DFT results

According to HSE06, CdHg4Te5 (I-4) has a cell volume per atom of 35 Å^3/atom.

At the rev-vdW-DF2 level, CO2 (Pnma, no. 62) (at p = 4 GPa) shows a cell volume per atom of 12 Å^3/atom. As measured, CO2 (Pa-3) at ambient pressure has a volume of 14.82 Å³/atom (150 K, diffraction).

According to MACE-MPA-0+D3(BJ) (machine-learned potential), C24H18NPS (P-1, no. 2) (at p = 1 GPa) has a cell volume per atom of 10 Å^3/atom. Measurements on C24H18NPS (P-1) at ambient pressure find a volume of 10.67 Å³/atom (293 K, diffraction).

At the PBEsol level, CsBe4Sb3 (P4/mmm) shows a cell volume per atom of 23 Å^3/atom.

At the PBEsol level, In6GaN7 (R3) (+2.4% uniaxial strain along [1-100]) shows a cell volume per atom of 15 Å^3/atom.

According to rVV10, C30H32N2O2 (P-1, no. 2) (at p = 1 GPa) has a cell volume per atom of 8 Å^3/atom. When C30H32N2O2 (P-1) at ambient pressure is measured, the volume is 9.14 Å³/atom (293 K, diffraction).

At the PBEsol level, Ag4TeO4S (P213, no. 198) (at p = 20 GPa) shows a cell volume per atom of 13 Å^3/atom.

At the PET-OMat-S (machine-learned potential) level, MnPtNiGa (F-43m, no. 216) (at p = 12 GPa) shows a cell volume per atom of 13 Å^3/atom.

At the r²SCAN+D3(BJ)-ATM level, C6H12Se2 (P-1, no. 2) (at p = 1 GPa) shows a cell volume per atom of 10 Å^3/atom.

At the Tersoff (force field) level, ST12 Ge shows a cell volume per atom of 22 Å^3/atom. Measurements on it find a volume of 20.45 Å³/atom (diffraction).

At the PBEsol level, MnCo2In3 (P4/mmm, no. 123) shows a cell volume per atom of 15 Å^3/atom.

At the PBEsol level, Mo6SnGa (P4/mmm, no. 123) shows a cell volume per atom of 16 Å^3/atom.

At the LDA level, Al5Te6 (C2/m, no. 12) shows a cell volume per atom of 25 Å^3/atom.

At the HSE06 level, MgAl2O4 spinel (Fd-3m, no. 227) (-0.5% isotropic strain within the (110) plane) shows a cell volume per atom of 9 Å^3/atom. Measurements on unstrained MgAl2O4 (Fd-3m) find a volume of 9.45 Å³/atom (diffraction).

According to EAM (force field), Zr5Fe (C2/m, no. 12) has a cell volume per atom of 21 Å^3/atom.

According to HSE06, R-phase NiTi (P-3, no. 147) (-0.5% axial strain in the [0001] direction) (remark: doubtful: the cell may not be fully relaxed) has a cell volume per atom of 13 Å^3/atom. Experiment gives unstrained NiTi (P-3) a volume of 13.66 Å³/atom (diffraction).

According to PBEsol, InAl3NSb3 (R3m) has a cell volume per atom of 26 Å^3/atom.

According to MACE-MPA-0 (machine-learned potential), Ga7NP3As3 (R3m, no. 160) (at p = 4.5 GPa) has a cell volume per atom of 20 Å^3/atom.

According to rev-vdW-DF2, GeF2O3S2 (P3121) has a cell volume per atom of 18 Å^3/atom.

At the MACE-MPA-0 (machine-learned potential) level, ZrPdAuIn (F-43m, no. 216) shows a cell volume per atom of 19 Å^3/atom.

At the EAM (force field) level, WMo2Ni2 (I4mm, no. 107) (-2.4% axial strain in the [001] direction) (remark: doubtful: it relaxed to a cell whose proportions differ from the given one's by over 8%) shows a cell volume per atom of 14 Å^3/atom.

At the PBEsol level, PbAu2SiSe4 (I222, no. 23) (remark: doubtful: it relaxed to a cell whose proportions differ from the given one's by over 8%) shows a cell volume per atom of 25 Å^3/atom.

At the PET-OMAD-S (machine-learned potential) level, AgSnTlS3 (Cmcm, no. 63) (-1.6% isotropic strain within the (001) plane) shows a cell volume per atom of 22 Å^3/atom.

According to r²SCAN+D3(BJ), C6H8O4 (P1, no. 1) (+1.2% isotropic strain within the (010) plane) has a cell volume per atom of 9 Å^3/atom. Experiment gives unstrained C6H8O4 (P1) a volume of 9.21 Å³/atom (293 K, diffraction).

According to PBEsol, BaZn2As2 (P-3m1, no. 164) (+1% isotropic strain within the (0001) plane) has a cell volume per atom of 24 Å^3/atom. Experiment gives unstrained BaZn2As2 (Pnma) a volume of 23.19 Å³/atom (diffraction).

At the rVV10 level, FeSi2C6P6 (P-31m, no. 162) shows a cell volume per atom of 19 Å^3/atom.

At the PBEsol level, MnFeCo20Pd2 (Amm2, no. 38) shows a cell volume per atom of 11 Å^3/atom.

At the PET-OMAD-S (machine-learned potential) level, ordered LaZn0.25Cd0.5Hg0.25Si (C2, no. 5) (at p = 3 GPa) shows a cell volume per atom of 23 Å^3/atom.

At the r2SCAN level, FeSi2 (Cmce, no. 64) (-1.5% isotropic strain within the (100) plane) shows a cell volume per atom of 12 Å^3/atom. Measurements on unstrained FeSi2 (Cmce) find a volume of 12.54 Å³/atom (diffraction).

At the BEEF-vdW level, TiSnSe (P4/nmm, no. 129) shows a cell volume per atom of 21 Å^3/atom.

At the HSE06 level, Ag6Cu2Zn (Fmmm, no. 69) shows a cell volume per atom of 16 Å^3/atom.

According to PBEsol, epsilon-Bi2O3 (Pccn, no. 56) (+1% axial strain in the [100] direction) has a cell volume per atom of 18 Å^3/atom. Experiment gives unstrained Bi2O3 (Pccn) a volume of 17.62 Å³/atom (293 K, diffraction).